Calculated properties

With r2SCAN+rVV10, we obtain for Cs2NiCdH6 (#225) a magnetization M of 0.00 μB per atom. Calculations on PdNbS2 (#194) with r2SCAN meta-GGA yield a V/N of 18.0 Å³/atom. Calculations on KAu4In4 (#97) with r2SCAN meta-GGA yield a V/N of 26.2 Å³/atom. Calculations on AcNi2Sn2 (#11) (non-spin-polarized) with r2SCAN meta-GGA yield a rigidity modulus of 30.3 GPa and a Young's modulus of elasticity of 82 GPa. With the Hubbard-I limit (on PBEsol, with multiplets scaled to measurement), we obtain for Sm2CoGa3 (#25) a position of the empty 4f level relative to EF of 1.33 eV and a lanthanide valence in the Hubbard-I approximation of 3. With DFT (PBE), we obtain for CsAlI4 (#88) a magnetization M of 0.00 μB per atom. With HSE06 hybrid DFT, we obtain for Ag2Be3Te4 (P-4m2) a theoretical direct gap Eg^dir of 1.77 eV. Calculations on MgCo2NiC (#123) with r2SCAN meta-GGA yield a bulk modulus B0 of 173 GPa. With r2SCAN+U, we obtain for NaCuMnO4 (#6) a formation enthalpy of -1.51 eV/atom. Calculations on Cs5CoCl6F2 (#123) with r2SCAN meta-GGA yield a maximum local magnetic moment of 2.98 μ_B and a saturation magnetization of 0.00 T. Calculations on Ni2SnS4 (#65) with r2SCAN meta-GGA yield a formation enthalpy of -0.44 eV/atom. Calculations on Ni2ZrTe2 (#122) with DFT (PBE) yield a magnetization M of 0.00 μB per atom. With r2SCAN meta-GGA, we obtain for LaAlSi (#109) a density of 4.67 g/cc, an E_hull (compound itself excluded from the hull) of -54 meV/atom and an electronic density of states at the Fermi level N(EF) of 0.11 per eV per atom. Calculations on Li5ON (#166) with r2SCAN meta-GGA yield a density of 1.85 g/cc, an E_hull (compound itself excluded from the hull) of 25 meV/atom and a cohesive energy per atom of 3.30 eV/atom. With r2SCAN+rVV10, we obtain for Ar2P2S5 (I-4) a formation enthalpy of -0.17 eV/atom. With r2SCAN+rVV10, we obtain for Tl2PdBr5Cl (#8) a formation enthalpy of -0.69 eV/atom. With r2SCAN+U, we obtain for CoPO4 (#82) a V/N of 15.3 Å³/atom. With HSE06 hybrid DFT, we obtain for Tb2O3 (C2/m) (remark: 4f levels left out) a theoretical band gap of 5.57 eV. As measured, Tb2O3 (Ia-3) has a band gap of 3.8 eV (optical edge). With r2SCAN meta-GGA, we obtain for Rb2SbF5 (I4mm) a density of 3.93 g/cc, an E_hull (compound itself excluded from the hull) of 58 meV/atom and a cohesive energy per atom of 3.83 eV/atom. Calculations on CsTl4F5 (I-4) with DFT (PBE) yield a V/N of 25.6 Å³/atom. Calculations on Pt7ZnSi (#38) with r2SCAN meta-GGA yield a magnetization M of 0.00 μB per atom. Calculations on (SBr3)(BBr4) (#160) with r2SCAN+D4 yield a density of 3.30 g/cc and an E_hull (compound itself excluded from the hull) of 74 meV/atom. With r2SCAN meta-GGA, we obtain for SrBeSi (#194) a magnetization M of 0.00 μB per atom. Calculations on Ac2MnMoO6 (#2) with r2SCAN+U yield a V/N of 13.8 Å³/atom. With r2SCAN meta-GGA, we obtain for K2FeSiO4 (#7) a theoretical direct gap Eg^dir of 1.30 eV. Calculations on BaCuSn (P4/nmm) with DFT (PBE) yield a density of 6.02 g/cc, an E_hull (compound itself excluded from the hull) of 91 meV/atom, a cohesive energy per atom of 3.25 eV/atom and an electronic density of states at the Fermi level N(EF) of 0.66 per eV per atom. Calculations on LiNiN (#187) with DFT (PBE) yield a density of 3.38 g/cc, an E_hull (compound itself excluded from the hull) of 212 meV/atom, a cohesive energy per atom of 3.94 eV/atom and an electronic density of states at the Fermi level N(EF) of 0.50 per eV per atom. Calculations on CaRe2B6 (Immm) with DFT (PBE) yield a magnetization M of 0.00 μB per atom. With r2SCAN meta-GGA, we obtain for TaBeSi (#194) a density of 9.51 g/cc, a cohesive energy per atom of 5.77 eV/atom and an electronic density of states at the Fermi level N(EF) of 0.30 per eV per atom. With r2SCAN+rVV10, we obtain for CsNaIn2Te4 (#97) a density of 5.23 g/cc, an E_hull (compound itself excluded from the hull) of 34 meV/atom and a cohesive energy per atom of 2.93 eV/atom. With r2SCAN meta-GGA, we obtain for Co2Si2O7 (#162) a bulk modulus B0 of 189 GPa. Calculations on BaLaZnRuO6 (#1) with r2SCAN meta-GGA yield a maximum local magnetic moment of 1.53 μ_B, a saturation magnetization of 0.00 T and a magnetic energy difference ΔE = E_other − EFM (lowest-energy other order) of -22 meV per magnetic atom.